Simulation summary

cubic GaNiCr₄S₈ in F4̄3m, cubic, neutral antisite Ni on the Cr sublattice (Ni_Cr), periodic cell with 28 atoms by PBEsol+DMFT → largest lasting moment of a d shell in the paramagnet 2.990 μB, largest instantaneous moment of a d shell 3.242 μB
orthorhombic ordered Mg₀.₅Hg₀.₅S (010) surface in Pmc2₁, orthorhombic, 7.0 Å thin film by PBEsol → surface energy 0.2 J/m²
tetragonal CoRh₄ in I4/m, tetragonal by SevenNet-0 (machine-learned potential) → elastic constant C44 105.8 GPa, Poisson's ratio (Hill average) 0.377, longitudinal speed of sound in a polycrystal 5.424 km/s, transverse speed of sound in a polycrystal 2.411 km/s, elastic Debye temperature 339.0 K
monoclinic In₂PtCa₈ in C2/m, monoclinic by SevenNet-0 (machine-learned potential) (remark: without LO-TO splitting) → highest zone-center phonon 182 cm⁻¹
cubic SnTi₃ in Pm3̄m, cubic, Rh dopant on a Ti site (Rh_Ti), 1 of 24 replaced by HSE06 → density of states within about 0.4 eV of the Fermi level 0.890 states/eV per atom
trigonal In₂Pd₄Mg₃ in P3̄m1, trigonal, Sn dopant on an In site (Sn_In), 1 of 8 replaced by r²SCAN → substitution energy 0.1 eV
trigonal Hf₂NaN₃ in P3̄m1, trigonal, Ag dopant on a Na site (Ag_Na), 1 of 4 replaced by r2SCAN+SOC → substitution energy 2.4 eV
BiSn₂Sr₂, (110)-oriented film, thickness t ≈ 9 Å (ordered-cell indices), In substitution at the outermost Sn sites by PBEsol → calculated band gap 0.0 eV
scheelite gadolinium orthoniobate (101) surface, 9.4 Å thin film by r²SCAN (remark: doubtful: the cells may differ in a second way, such as a distortion that only some of them made, so their differences needn't come from the stated change) → calculated band gap 4.1 eV; vs measured: bulk GdNbO4 (monoclinic fergusonite, C2/c): band gap 4.93 eV (powder, UV-vis diffuse reflectance)
tetragonal AgMgCa₄ in P4/mmm, tetragonal, In dopant on a Mg site (In_Mg), 25% In substitution by HSE06 → density of states within about 0.4 eV of the Fermi level 0.666 states/eV per atom
Ti2AgAl3 in P3m1 by r²SCAN → lattice constant a 2.923 Å, lattice constant c 13.52 Å
Co5Pt7 in Cm by HSE06 (remark: doubtful: the cells may be in different spin or electronic states, so their differences needn't come from the stated change) → density of states within about 0.4 eV of the Fermi level 0.346 states/eV per atom, spin polarisation near the Fermi level -16.39 %, largest spin moment on one atom 2.403 μB
Sc4AuGa3 in P4/mmm by HSE06 → calculated band gap 0.0 eV
tetragonal AlAg₃La in I4mm, tetragonal, In dopant on an Al site (In_Al), 1 of 5 replaced by r2SCAN+SOC → density of states within about 0.4 eV of the Fermi level 0.682 states/eV per atom
trigonal BiHgAs (112̄0) surface in P3m1, trigonal, 8.2 Å thin film by PET-OMat-S (machine-learned potential) → surface energy 0.2 J/m²
triclinic Bi₄Sb₂Se₄S₂Te₃ in P1̄, triclinic by HSE06+D3 → calculated band gap 1.3 eV